First-principles data

Q: What does MACE-MPA-0 (machine-learned potential) give for CdZnSn<sub>2</sub>O<sub>6</sub> (R3, no. 146) (ordered R3 structure with 50% unlike-atom pairs)?
A: The atomic volume is 12.8 Å3/atom.

Q: What does r2SCAN meta-GGA give for CO2 (P6222)?
A: The atomic volume is 8.0 Å3/atom.
As measured, CO2 (Pa-3) has a volume of 14.82 Å³/atom (150 K, diffraction).

Task: estimate the r2SCAN meta-GGA result for La2Pb (P63/mmc).
Answer: atomic volume 33.1 Å3/atom

Q: What does SevenNet-0 (machine-learned potential) give for half-Heusler MgCuBi (F-43m, no. 216)?
A: The atomic volume is 22.4 Å3/atom.

Q: What does rev-vdW-DF2 give for CdSnO<sub>2</sub> (P4/nmm, no. 129)?
A: The atomic volume is 17.9 Å3/atom.

Q: What does MACE-MPA-0 (machine-learned potential) give for WIr<sub>2</sub>Al (Fm-3m, no. 225)?
A: The atomic volume is 14.8 Å3/atom.

Task: estimate the DFT (PBE) result for SnGe (F-43m).
Answer: atomic volume 30.6 Å3/atom

Q: What does GFN1-xTB (tight binding) give for GaAl<sub>3</sub>P<sub>2</sub>As<sub>2</sub> (Pm, no. 6) (uniaxially strained by +0.8% along [001])?
A: The atomic volume is 21.9 Å3/atom.